Calculated properties

| Crystal | Symmetry | Case | Theory | Volume [Å³/atom] | expt. |
|---|---|---|---|---|---|
| Al2As3B | No. 156 | - | DFT-LDA | 19.3 | - |
| Ag3Na3Sb2 | No. 166 | uniaxial strain ∥ [0001]: +2% | HSE | 26.8 | - |
| GeNi | No. 141 | - | PET-MAD-S 1.6 (machine-learned potential) | 12.6 | GeNi (Pnma): volume 13.40 Å³/atom (diffraction) |
| CoSiTa4 | No. 97 | uniaxial strain ∥ [110]: +1.6% | SG4 | 15.6 | - |